{"compound": "Rb3VTe4", "space_group": "I-43m", "method": "r2SCAN+D3(BJ)-ATM", "effective mass of electrons [mₑ]": 0.99}
{"compound": "FePtAs6", "space_group": "#12", "method": "DFT (r2SCAN)", "V/N [Å3/atom]": 19}
{"compound": "Mg2Hg3S4Se", "space_group": "Imm2", "method": "hybrid DFT (HSE06)", "unit-cell edge length a [angstrom]": 4.168, "lattice constant b [angstrom]": 4.173, "cell length c [angstrom]": 29.08, "mass density [g cm⁻³]": 5.631, "mean nearest-neighbour distance [angstrom]": 2.513}
{"compound": "KNiGaF6", "space_group": "P312", "system": "spins 120° spiral", "method": "DFT (PBEsol)", "calculated bandgap energy [eV]": 1.8}
{"compound": "PtNi2Pb4", "space_group": "#166", "method": "optB88-vdW", "density of states N(E) averaged over approximately E_F ± 0.2 eV [states/eV per atom]": 0.483}
{"compound": "ordered Zr0.5Ti0.5GeO4", "space_group": "#82", "system": "+2.4% biaxial strain in (001), no Poisson relaxation", "method": "DFT (r2SCAN)", "calculated lowest direct band-gap energy E_dir [eV]": 2.828}
{"compound": "InSiTe3", "space_group": "#162", "method": "LDA+SOC", "remark": "doubtful: the gap is so narrow that the bands may be crossed or inverted", "calculated bandgap energy [eV]": 0.1}
{"compound": "C4H3Cl2NS", "space_group": "#14", "system": "pressurized to 1.5 GPa", "method": "r2SCAN+D3(BJ)", "direction-averaged hole mass m_h (harmonic mean) [mₑ]": 2.080}
{"compound": "WSnO4", "space_group": "Pnna", "method": "DFT (PBEsol)", "unit-cell edge length a [angstrom]": 5.590, "lattice constant b [angstrom]": 11.73, "cell length c [angstrom]": 4.988, "mass density [g cm⁻³]": 7.446, "mean nearest-neighbour distance [angstrom]": 1.908, "measured": "a = 5.627, b = 11.649, c = 4.997 Å (diffraction, on the paper's own axes)"}
{"compound": "C38H40Cl6N6O2S2", "space_group": "P-1", "system": "at 2 GPa", "method": "rVV10", "longest Cl bond length in the first coordination shell [angstrom]": 1.786, "dilatation ΔV/V [%]": -10.01}
{"compound": "Hf2NbVN4", "space_group": "#2", "system": "P-1 chemical order, 80% hetero-pairs", "method": "PBEsol+SOC", "remark": "doubtful: it includes the strain energy of another functional's geometry", "formation energy from the elements [eV per atom]": -1.5}
{"compound": "Ag2PbSiO4", "space_group": "I-4", "system": "at 12 GPa", "method": "PBE0", "calculated bandgap energy [eV]": 3.2}
{"compound": "Mn5Fe2Co3", "space_group": "#123", "system": "-1% isotropic strain within the (100) plane", "method": "SevenNet-l3i5 (machine-learned potential)", "energy relative to the unstrained structure [meV per atom]": -0.555, "⟨σ_∥⟩ (tension positive) [GPa]": 0.819}
{"compound": "Y2Pd2O5", "space_group": "#84", "method": "PET-OMat-S (machine-learned potential)", "G_VRH [GPa]": 36.22, "isotropic Young's modulus in the Voigt–Reuss–Hill (VRH) scheme [GPa]": 99.78, "stiffness matrix element C11 [GPa]": 194.6, "stiffness matrix element C12 [GPa]": 93.89, "stiffness matrix element C13 [GPa]": 90.11, "stiffness matrix element C33 [GPa]": 305.1}
{"compound": "Mo2Re2S3Te5", "space_group": "P3m1", "system": "at 0.5 GPa", "method": "DFT (r2SCAN)", "density of states N(E) averaged over approximately E_F ± 0.4 eV [states/eV per atom]": 0.344, "spin polarization around the Fermi energy [%]": 25.67, "maximum local spin moment [Bohr magnetons]": 0.760}
{"compound": "Ni5BiIn9", "space_group": "P31m", "method": "AM05", "density of states N(E) averaged over approximately E_F ± 0.4 eV [states/eV per atom]": 0.458}
{"compound": "CrVO4-type InVO4", "system": "+3% biaxial strain in (001), no Poisson relaxation", "method": "HSE06+BSE", "binding energy E_bind of the lowest momentum-direct exciton [eV]": 1.154, "lowest bright exciton energy [eV]": 3.789, "n(589 nm) with excitonic effects": 2.074}
{"compound": "Sb2O3", "space_group": "#11", "method": "LDA (VWN)", "remark": "doubtful", "direction-averaged hole mass m_h (harmonic mean) [mₑ]": 1.365}
{"compound": "K2SF2Cl4", "space_group": "#139", "method": "hybrid DFT (HSE06)", "formation energy from the elements [eV per atom]": -1.3}
{"compound": "Mn3Si", "space_group": "#221", "method": "DFT-LDA", "density of states N(E) averaged over approximately E_F ± 0.2 eV [states/eV per atom]": 1.128, "average v_F [10⁵ m/s]": 2.296, "spin polarization around the Fermi energy [%]": 47.90, "maximum local spin moment [Bohr magnetons]": 1.405, "measured": "Mn3Si (D0_3, Fm-3m): ordered moment 1.72 μB (for Mn, 4.2 K, C site)"}
{"compound": "CoNi4Cu2", "space_group": "#12", "method": "DFT-LDA", "remark": "doubtful: it includes the strain energy of another functional's geometry", "formation energy from the elements [eV per atom]": 0.0}
{"compound": "Ga3AlP2SbAs", "space_group": "P1", "method": "ωB97X", "calculated lowest direct band-gap energy E_dir [eV]": 5.239}
{"compound": "Fe4S5", "space_group": "Cmcm", "method": "hybrid DFT (HSE06)", "calculated bandgap energy [eV]": 0.0}
{"compound": "C7H10O5", "space_group": "#4", "system": "pressurized to 2 GPa", "method": "optB88-vdW", "calculated lowest direct band-gap energy E_dir [eV]": 4.505}
{"compound": "Mg4CdZnS6", "space_group": "P2/m", "method": "optB88-vdW", "direction-averaged hole mass m_h (harmonic mean) [mₑ]": 0.822}
{"compound": "SrMgS2", "space_group": "#59", "method": "hybrid DFT (HSE06)", "calculated lowest direct band-gap energy E_dir [eV]": 3.364}
{"compound": "W8Pt", "space_group": "I4/mmm", "system": "at 8 GPa", "method": "optB88-vdW", "density of states N(E) averaged over approximately E_F ± 0.2 eV [states/eV per atom]": 0.807}
{"compound": "Cd2Ge2PBi2As", "space_group": "P1", "system": "P1 order with 50% unlike pairs", "method": "SevenNet-l3i5 (machine-learned potential)", "bulk modulus K [GPa]": 37}
{"compound": "UCdO4", "space_group": "#166", "system": "+4.5% biaxial strain in (0001), no Poisson relaxation", "method": "DFT (PBEsol)", "remark": "without LO-TO splitting", "ω_max(Γ) [cm^-1]": 624}
{"compound": "NbMo8", "space_group": "#139", "method": "DFT (PBEsol)", "V/N [Å3/atom]": 16}
{"compound": "Cu4InSn2Sb", "space_group": "#139", "method": "r2SCAN+rVV10", "V/N [Å3/atom]": 19}
{"compound": "GeSi5", "space_group": "#164", "method": "DFT (r2SCAN)", "unit-cell edge length a [angstrom]": 3.873, "cell length c [angstrom]": 18.95, "mass density [g cm⁻³]": 2.873, "mean nearest-neighbour distance [angstrom]": 2.364, "minimum distance from Si to its nearest neighbors [angstrom]": 2.355, "longest Si bond length in the first coordination shell [angstrom]": 2.396}